Simulation summary

| crystal | space group | case | functional | theoretical E_gap [eV] | observed |
|---|---|---|---|---|---|
| tetragonal CuPd5Re2 | No. 139 | - | PBEsol+DMFT | 0.0 | - |
| Pb2SeTe | C2/m | (010) surface, 11.1 Å film | HSE06 | 0.7 | bulk PbSe0.5Te0.5 (alloy, Fm-3m): band gap = 0.3 eV (300 K, optical gap) |
| tetragonal Ga3NiRh2 (101) | No. 123 | 11.3 Å film | HSE06 | 0.0 | - |
| monoclinic titanium monosilicide | No. 15 | - | r²SCAN | 0.0 | TiSi (Pnma): band gap = 0 eV (metallic, no gap) |